Calculations on Sn3CuAu2 in No. 182 with DFT-r2SCAN yield a formation energy of -0.08 eV atom⁻¹.
Calculations on P at the O position (PO) in Li2O in No. 62 (12.5% P-doped) with DFT-PBEsol (remark: doubtful: the cell isn't fully relaxed) yield a computed widest band gap in the vicinity of the Fermi level of 2.076 eV and a computed HOMO-LUMO gap of 0.000 eV. When undoped Li2O (Fm-3m) is measured, the band gap is 8.0 eV.
Calculations on WNi2Fe in No. 123 with PET-OMat-S (machine-learned potential) yield a c44 of 154.5 GPa and a Hill-averaged Poisson ratio of 0.287.
Calculations on τ4-Al3FeSi2 in No. 60 with SevenNet-l3i5 (machine-learned potential) yield a formation energy of -0.28 eV atom⁻¹.